r2SCAN run on GaBP2 (P3m1), -1.5% equibiaxial strain in (0001) (remark: without LO-TO splitting) finished: highest Γ-point phonon frequency = 747 cm⁻¹
PBEsol run on Pb3ZnSeTe3 (Cm) finished: average Pb-site bond length (4 nearest neighbors) = 3.103 Å
AM05 run on Cd5Mg3S8 (R3m) (remark: doubtful: it includes the strain energy of another functional's geometry) finished: formation enthalpy = -0.86 eV atom⁻¹
r2SCAN run on NbAg2BaS4 (I222) finished: electronic density of states near the Fermi level (within about 0.2 eV) = 0.670 states/eV per atom
vdW-DF2 run on Sn3Bi2P6 (R3m) finished: formation enthalpy = 0.13 eV atom⁻¹
HSE06 run on CaZn2Al2 (P4/nmm) (remark: without LO-TO splitting) finished: highest Γ-point phonon frequency = 310 cm⁻¹
PBEsol run on TaZr3N (Pm-3m) finished: compression modulus = 168 GPa
PBEsol run on Ag2CdSc (P4mm) (remark: without LO-TO splitting) finished: highest Γ-point phonon frequency = 189 cm⁻¹
LDA run on Sc3WO (Pm-3m), on the lattice of Sc3NbO finished: electronic density of states near the Fermi level (within about 0.2 eV) = 0.551 states/eV per atom
HSE12 run on Cu4RhNb (F-43m), under 6 GPa finished: theoretical bandgap energy = 0.00 eV
r2SCAN run on β-lithium antimonide finished: theoretical minimum direct band gap = 3.007 eV [lab value: Li3Sb (Fm-3m): smallest direct gap = 3.1 eV (film, optical)]
PET-OMat-S (machine-learned potential) run on YScInN3 (I4mm), +1.6% biaxial strain in the (001) plane finished: strain energy per atom = 5.413 meV per atom, half-trace of the in-plane stress tensor (compression negative) = 3.972 GPa
PET-OMat-S (machine-learned potential) run on GaRb4Br5 (I4), same cell size and shape as K4GaBr5 finished: wavenumber of the lowest-lying optical phonon at the Brillouin zone centre (negative if imaginary) = 36.58 cm⁻¹
PET-OMAD-S (machine-learned potential) run on SrBaNa2Sb2 (P-4m2), same cell size and shape as Na2BaSrAs2 (remark: without LO-TO splitting) finished: highest Γ-point phonon frequency = 186 cm⁻¹
SCAN run on MnFe2ZnN (P4/mmm) finished: magnetization M = 1.62 μB/atom
PET-OMat-S (machine-learned potential) run on Al4In3P4As3 (R3m), under 2 GPa finished: wavenumber of the lowest-lying optical phonon at the Brillouin zone centre (negative if imaginary) = 31.76 cm⁻¹
HSE06 run on RhZr (Pnma), same cell size and shape as ZrAl finished: electronic density of states near the Fermi level (within about 0.2 eV) = 0.449 states/eV per atom
evGW@r2SCAN run on pyrophyllite dehydroxylate (Al2Si4O11), +1.5% equibiaxial strain in (001) finished: theoretical bandgap energy = 8.32 eV
PET-MAD-S 1.6+D3(BJ) (machine-learned potential) run on Hf2S4Br3Cl (P1) finished: isotropic shear modulus μ (Hill approximation) = 14.87 GPa, polycrystalline Young's modulus (Hill) = 36.68 GPa, ω_max(Γ) of the simulation cell = 535.8 cm⁻¹, energy of mixing ΔE_mix (reference states: HfS2Br2 and HfS2Cl2, both in space group P-1) = 1.502 meV per atom, Hill-averaged Poisson ratio = 0.233
SevenNet-l3i5 (machine-learned potential) run on W2VZr (P4/mmm), same cell size and shape as NbVW2 (remark: without LO-TO splitting) finished: highest Γ-point phonon frequency = 256 cm⁻¹
SevenNet-0 (machine-learned potential) run on Cd3Se2Te (P3m1) (remark: without LO-TO splitting) finished: highest Γ-point phonon frequency = 173 cm⁻¹
r2SCAN run on Pb2BeMgP4 (I-4) finished: theoretical bandgap energy = 0.48 eV
rVV10 run on GaAlS3 (Cmc21) finished: cell volume per atom = 20.2 Å³/atom
PET-MAD-S 1.6 (machine-learned potential) run on Ca5Sr3N4F4 (Cm) finished: compression modulus = 64 GPa